DFT results

[DFT (PBE)] NbCu2 (P6422), under an applied pressure of 4.5 GPa: volume = 14.0 Å³ per atom
[DFT (PBEsol)] W3Co3SnGeSi2 (Pm): volume = 14.3 Å³ per atom
[PET-MAD-S 1.6+D3(BJ) (machine-learned potential)] Cd3SeTe2 (Imm2): volume = 32.4 Å³ per atom
[rigid-ion Morse (force field)] ZrTiO4 (Pmn21), +0.8% biaxial strain in the (010) plane: volume = 19.4 Å³ per atom
[DFT (PBEsol)] In4GaP2As3 (R3m), +1% (11-20) biaxial strain: volume = 26.3 Å³ per atom
[PET-OMAD-S (machine-learned potential)] In5AlP6 (P-4m2), under an applied pressure of 6 GPa: volume = 22.7 Å³ per atom
[PBE+D4] Cu2GaAl2 (P3m1): volume = 14.5 Å³ per atom
[DFT (PBEsol)] LuIn3 (Pm-3m): volume = 23.2 Å³ per atom [measured: volume = 23.59 Å³/atom (diffraction)]
[PET-OMAD-S (machine-learned potential)] Ba3HfZr2O9 (Cmmm), +3% (001) biaxial strain: volume = 15.2 Å³ per atom
[PET-OMat-S (machine-learned potential)] SnGeSb4Se8 (Cm), +3% (010) biaxial strain: volume = 31.0 Å³ per atom
[DFT (PBE)] LiZnF3 (Cmcm), under an applied pressure of 4 GPa: volume = 10.1 Å³ per atom
[GFN1-xTB (tight binding)] ordered Ga0.75Al0.25N (Cm): volume = 12.8 Å³ per atom
[DFT (PBEsol)] CuGaOSe (R3m), under an applied pressure of 6 GPa: volume = 15.2 Å³ per atom
[DFT (PBEsol)] NaMg4LaBi4 (P2/m): volume = 30.1 Å³ per atom
[DFT (PBEsol)] Sr2GaMnO5F (Pmmm) (remark: not the ground state): volume = 11.3 Å³ per atom
[DFT (PBE)] Ca2PbSnO6 (P4/mmm): volume = 14.7 Å³ per atom